Simulation summary

We ran hybrid DFT (HSE06) on Sb2Te2Se (space group R3m) and found that its theoretical band gap is 0.30 eV. Measurements on Sb2Te2Se (alloy, R-3m) find a band gap of 0.42 eV (98 K, FTIR). When AgBiSeBr2 (space group Cmcm, no. 63) is calculated with HSE06+D3, the theoretical band gap is 1.40 eV. When FeRuO3F2 (space group P-1, no. 2) is calculated with DFT (r2SCAN), the theoretical band gap is 0.73 eV. We ran r2SCAN+rVV10 on KZr3Te6 (space group R-3, no. 148) and found that its theoretical band gap is 0.00 eV. When K3AuO2 (space group Ibam, no. 72) is calculated with hybrid DFT (HSE06), the theoretical band gap is 3.61 eV. When HeSiO2 (space group I-42d, no. 122) is calculated with PBE0, the theoretical band gap is 9.58 eV. When Sr2Mg3H10 (space group C2/m, no. 12) is calculated with DD-RSH-CAM with spin-orbit coupling, the theoretical band gap is 4.87 eV. When NiSc2TiO6 (space group R3, no. 146) is calculated with r2SCAN+U, the theoretical band gap is 3.55 eV. We ran DFT (r2SCAN) on LiLuW2O8 (space group Cmm2) (no spin) and found that its theoretical band gap is 2.64 eV. We ran DFT (PBE) on AgHgSbTe3 (space group Cc, no. 9) and found that its theoretical band gap is 0.49 eV. We ran r2SCANh on Fr2SiS3 (space group C2/m, no. 12) and found that its theoretical band gap is 3.52 eV. We ran hybrid DFT (HSE06) on ZnBe2CrN4 (space group Pc) and found that its theoretical band gap is 2.14 eV. When SrCa2F6 (space group P-3m1, no. 164) is calculated with hybrid DFT (HSE06), the theoretical band gap is 9.23 eV. We ran an optimally tuned hybrid with spin-orbit coupling on Ba3Bi2Si3O12 (space group P-3, no. 147) and found that its theoretical band gap is 5.14 eV. When YZnSn2 (space group P4/nmm, no. 129) is calculated with DFT (r2SCAN), the theoretical band gap is 0.00 eV. We ran DFT (PBE) on Co3H2 (space group I4/mmm, no. 139) and found that its theoretical band gap is 0.00 eV. When NaMg4N3 (space group R-3m, no. 166) is calculated with r2SCANh, the theoretical band gap is 2.09 eV. When K3FeTe2O9 (space group R-3m) is calculated with DFT (r2SCAN), the theoretical band gap is 1.76 eV. We ran r2SCAN+rVV10 on LuHfO2N (space group Pnma, no. 62) and found that its theoretical band gap is 2.05 eV. We ran hybrid DFT (HSE06) on Li3InBr6 (space group C2/m) and found that its theoretical band gap is 3.48 eV. When Ti4NbOs2Cu (space group P4/mmm, no. 123) is calculated with DFT-LDA, the theoretical band gap is 0.00 eV. When CsDyZnTe3 (space group Cmcm) is calculated with hybrid DFT (HSE06) (remark: 4f levels left out), the theoretical band gap is 2.11 eV. When CsDyZnTe3 (Cmcm) is measured, the band gap is 2.12 eV (orthorhombic, approximate). When fcc Th is calculated with DFT (r2SCAN), the theoretical band gap is 0.00 eV. In experiments on Th (Fm-3m), the band gap is 0 eV (a metal, no gap). We ran r2SCANh on NaAl3P2S2 (space group P-4m2, no. 115) and found that its theoretical band gap is 2.98 eV.